DFT results

- A-type La2O3: optB88-vdW (remark: doubtful) hole effective mass (harmonic mean over directions) 1.716 m0
- GeO (#64): DFT-LDA hole effective mass (harmonic mean over directions) 1.008 m0
- AsIrTe (#29): TASK hole effective mass (harmonic mean over directions) 0.322 m0, median optical transition energy 4.199 eV
- CsTe4TlY2 (#187), ε_biax = +2.4% in the (0001) plane, all other strains zero: DFT (PBEsol) hole effective mass (harmonic mean over directions) 0.600 m0, ΔE vs. the undeformed cell 8.193 meV/atom, average in-plane normal stress (+ tensile, − compressive) 1.560 GPa
- CaCuLuS3 (#63): DFT (PBEsol) hole effective mass (harmonic mean over directions) 0.627 m0
- V2WO8 (Cmm2): r2SCAN meta-GGA hole effective mass (harmonic mean over directions) 1.858 m0
- C10H14MgN4O8 (#2), 1 GPa: r2SCAN+rVV10 (remark: doubtful) hole effective mass (harmonic mean over directions) 9.171 m0
- AlIn2Sb3 (#8): mBJ hole effective mass (harmonic mean over directions) 0.173 m0
- monoclinic InO4Ta, biaxially strained by -0.5% in the (001) plane: r2SCAN meta-GGA hole effective mass (harmonic mean over directions) 2.002 m0, ΔE vs. the undeformed cell 0.698 meV/atom, average in-plane normal stress (+ tensile, − compressive) -1.548 GPa
- 3R-S2W, [1-100], [11-20] shear strain component = +3%: r2SCAN meta-GGA hole effective mass (harmonic mean over directions) 0.707 m0 [observed: S2W (single layer, P63/mmc): hole mass = 0.4 m_e (monolayer, film, 110 K, ARPES)]
- AsLi2S4Tl (#121), biaxially strained by +1.5% in the (100) plane: SCAN (remark: doubtful) hole effective mass (harmonic mean over directions) 0.555 m0
- ordered In0.5Ga0.5TaO4 (#8): r2SCAN meta-GGA hole effective mass (harmonic mean over directions) 2.888 m0
- B3In2N5 (#119), 4 GPa: DFT (PBEsol) (remark: doubtful) hole effective mass (harmonic mean over directions) 0.417 m0
- C4H9NO4Se (#7): r2SCAN meta-GGA hole effective mass (harmonic mean over directions) 2.433 m0
- C4H12Si (#62), 2 GPa: r2SCAN+D3(BJ) hole effective mass (harmonic mean over directions) 1.603 m0
- ordered Sn0.5Si2.5N4 (#82): vdW-DF3-opt2 hole effective mass (harmonic mean over directions) 1.343 m0